Compound	Symmetry	System	Functional	Remark	Calculated Eg [eV]	lab value
HfCl2I2	P2/c	-	HSEsol	-	3.40	-
Mg3GeS4	I-42m	fixed Mg3GeSe4 cell	HSE	-	2.43	-
Hf2ZrGeO8	I-4	-	HSE	-	6.01	-
Pb2TeBr2	C2/m	-	PBE0-1/3	-	3.18	-
V2Ni2ZnO8	Cmce	-	r²SCAN	doubtful: two programs disagree under PBEsol	1.90	-
Ag2BaSiSeS3	Cm	-	HSE	-	1.85	-
bromellite (BeO)	-	-1% uniaxial deformation along [11-20]	DD-r2SCANH	-	11.58	unstrained BeO (P63mc): band gap = 10.6 eV
CdI2-type NiO2	-	-	DSH	-	3.23	-
MgV2O6	C2/m	-1.2% uniaxial strain along [100]	PBE0-1/3	doubtful: a label or description may not fit the structure that was computed	5.75	-
Sc3Sb2Se	Immm	-3.6% uniaxial deformation along [100]	r2SCAN+SOC	-	0.00	-
Hg3SeTe2	C2	-	HSE	-	1.51	-
AlN	Fm-3m	-	evGW0@r2SCAN	-	6.86	AlN (wurtzite, P63mc): band gap = 6.2 eV (298 K)
Sr3SiO	Imma	-	AM05	doubtful: the gap is so narrow that the bands may be crossed or inverted	0.09	Sr3SiO (Pnma): band gap = 0.84 eV (powder, diffuse reflectance)
zinc-blende BP	F-43m	-2% uniaxial strain along [110]	HSE	-	1.73	unstrained BP (zinc blende, F-43m): band gap = 2.0 eV
BiFrN2	Fd-3m	-	LDA+SOC	-	0.00	-
NiPdGe	P4/nmm	+1.5% biaxial strain parallel to (110)	HSE12s	-	0.00	-